Computed values

AlB2-type manganese diboride by r²SCAN+rVV10 => average volume per atom 7.8 Å^3/atom [measured: volume 7.92 Å³/atom (diffraction)]